First-principles data

Q: What does GGA-PBEsol give for NiAg<sub>3</sub>In<sub>8</sub> (space group C2) (uniaxial [001] strain of +0.5%)?
A: The elastic strain energy is 0.039 meV/atom and the applied uniaxial stress (σ > 0 for tension) is 0.291 GPa.

Experiment gives CdO (Fm-3m) an optical gap of 2.1 eV (mostly optical gaps, may exceed electronic gap).
Task: estimate the HSE result for wurtzite CdO (space group P6<sub>3</sub>mc).
Answer: computed energy gap 1.1 eV

Task: estimate the LDA result for RuNi (space group R-3m) (biaxially strained by +1.6% in the (0001) plane).
Answer: atomic volume 12 A^3/atom

Q: What does GGA-PBEsol give for NaInPI (space group R3m)?
A: The formation enthalpy is -0.6 eV/atom.

Task: estimate the r²SCAN result for VMoN<sub>2</sub> (space group P-6m2) (-1.5% (0001) biaxial strain, out-of-plane dimension fixed).
Answer: DOS within ~0.2 eV of E<sub>F</sub> 0.499 states/eV per atom, elastic strain energy 11.14 meV/atom and average in-plane stress (tensile positive) -12.84 GPa

Q: What does GGA-PBE give for GeSi<sub>2</sub> (space group Cm) (uniaxial [001] strain of +1.5%)?
A: The maximum distance from Si to its first-shell neighbors is 2.455 Å and the avg. transverse strain ε<sub>T</sub> is -0.357 %.

Q: What does GGA-PBE give for Ga<sub>4</sub>N<sub>3</sub>As (space group P3m1)?
A: The formation enthalpy is -0.2 eV/atom.

Q: What does GGA-PBEsol give for LuYOsCu (space group F-43m)?
A: The ρ is 11.46 g/cc, the mean nearest-neighbour distance is 2.899 Å, the lattice constant a is 6.694 Å and the avg. NN distance at the Cu site (8 neighbors) is 2.899 Å.

Task: estimate the PBE+D3(BJ) result for WCrO6 (space group Pm) (remark: doubtful).
Answer: average electron effective mass 1.49 m₀

Task: estimate the HSE result for Zr<sub>2</sub>SnSiO<sub>8</sub> (space group Pmmm).
Answer: computed energy gap 3.3 eV

Task: estimate the GGA-PBE result for InAlSb<sub>2</sub> (space group P-4m2) (remark: doubtful: it includes the strain energy of another functional's geometry).
Answer: formation enthalpy -0.1 eV/atom

Q: What does HSE06@PBE give for an atomically thin sheet of BiSbSTe<sub>2</sub>?
A: The computed minimum direct band gap is 1.384 eV.

Task: estimate the r²SCAN result for MnFeB<sub>2</sub>O<sub>6</sub> (space group P-1).
Answer: largest local magnetic moment (spin contribution) 4.160 μB

Q: What does PBE+D3(BJ) give for SnNCl (space group P3m1) (uniaxial [1-100] strain of -2%)?
A: The elastic strain energy is 2.152 meV/atom and the applied uniaxial stress (σ > 0 for tension) is -1.945 GPa.

Q: What does LDA give for CdI2-type HfSe<sub>2</sub> (remark: without LO-TO splitting)?
A: The top zone-centre optical mode is 220 1/cm.

Q: What does r²SCAN give for ZnB4Ge (space group Pmmm) (under 3 GPa)?
A: The atomic volume is 9 A^3/atom.

Task: estimate the PW91 result for TaNbN<sub>2</sub> (space group Pmma) (uniaxial [010] strain of +1%, laterally clamped).
Answer: DOS within ~0.2 eV of E<sub>F</sub> 0.185 states/eV per atom

Task: estimate the GGA-PBEsol result for NaLiNb2O6 (space group R3) (+2.4% biaxial strain in the (0001) plane) (remark: doubtful).
Answer: average electron effective mass 1.32 m₀

Task: estimate the r²SCAN result for RbCo<sub>2</sub>As<sub>2</sub> (space group I4/mmm) (at the lattice parameters of CsCo<sub>2</sub>As<sub>2</sub>).
Answer: DOS within ~0.2 eV of E<sub>F</sub> 0.499 states/eV per atom

Task: estimate the GGA-PBE result for HfSiC<sub>2</sub> (space group Cm).
Answer: computed minimum direct band gap 0.767 eV

As measured, Al2O3 (R-3c) has a volume of 8.47 Å³/atom (diffraction).
Task: estimate the rigid-ion Morse (force field) result for Al2O3 (space group Cmc21).
Answer: atomic volume 12 A^3/atom

Task: estimate the LDA result for HfZr<sub>3</sub>O<sub>8</sub> (space group Pm) (remark: doubtful: it includes the strain energy of another functional's geometry).
Answer: formation enthalpy -3.9 eV/atom

Task: estimate the PET-OMat-S (machine-learned potential) result for ScInYN<sub>3</sub> (space group C2/m).
Answer: formation enthalpy -1.1 eV/atom

Measurements on H2FeO2 (P-3m1) find an ordered moment of 3.5 μB (for Fe, 10 K, neutron powder diffraction).
Task: estimate the r2SCAN+rVV10 result for brucite-type H<sub>2</sub>FeO<sub>2</sub>.
Answer: elastic modulus C<sub>44</sub> 29.32 GPa, largest local magnetic moment (spin contribution) 3.488 μB and Hill-averaged Poisson ratio 0.266

In experiments on La2O3 (A-type hexagonal, P-3m1), the bulk modulus is 113 GPa.
Q: What does PET-OMat-S (machine-learned potential) give for La<sub>2</sub>O<sub>3</sub> (space group P-4m2)?
A: The B<sub>0</sub> is 91 GPa.

Task: estimate the GGA-PBE result for Ca2MgZn3O6 (space group R3) (-2% biaxial strain in the (0001) plane).
Answer: lattice constant a 5.891 Å, unit cell dimension c 16.36 Å, ρ 4.019 g/cc, mean nearest-neighbour distance 2.015 Å, minimum first-shell coordination distance d<sub>min</sub> of Ca 2.170 Å and maximum distance from Ca to its first-shell neighbors 2.516 Å

Task: estimate the LAK result for cubic PbF<sub>2</sub> (biaxially strained by +3% in the (111) plane).
Answer: elastic strain energy 8.593 meV/atom and average in-plane stress (tensile positive) 2.762 GPa

Q: What does GGA-PBEsol give for LaSbIn<sub>2</sub>O<sub>6</sub> (space group P-3m1) (under 1.5 GPa pressure)?
A: The relative volume change is -1.035 %.

Q: What does RPBE give for Cs<sub>3</sub>KAg<sub>2</sub>Bi<sub>2</sub> (space group Pm) (remark: doubtful: it includes the strain energy of another functional's geometry)?
A: The formation enthalpy is -0.3 eV/atom.

Q: What does GGA-PBE give for MnCuCd<sub>2</sub> (space group P4/mmm) (biaxially strained by -1.2% in the (001) plane)?
A: The strain perpendicular to the (001) plane is 2.345 %.

Q: What does MACE-MPA-0 (machine-learned potential) give for MnFe (space group P4/mmm) (uniaxial [001] strain of +2.4%, laterally clamped)?
A: The min. optical phonon freq. at Γ (imag. as negative) is 69.67 1/cm.

Q: What does GGA-PBEsol give for Si<sub>3</sub>C<sub>2</sub>Ge (space group I-4m2) (uniaxial [110] strain of +0.8%)?
A: The atomic volume is 13 A^3/atom.